Computed values

Within r²SCAN, manganese germanide (MnGe) (space group P6₃/mmc) is found to have a mean atomic volume of 16 Å3/atom. intermetallic Ir₂Cu₅Al₈ (space group P4/mmm) was studied in r²SCAN, where its mean atomic volume equals 14 Å3/atom. Within GGA-PBE, MgLi₂GeS₄ (space group Pmn2₁) is found to have a mean atomic volume of 21 Å3/atom. mercury telluride (HgTe) (space group P-1) was studied in r²SCAN, where its mean atomic volume equals 33 Å3/atom. Experimentally, HgTe (F-43m) has a volume of 33.50 Å³/atom (diffraction).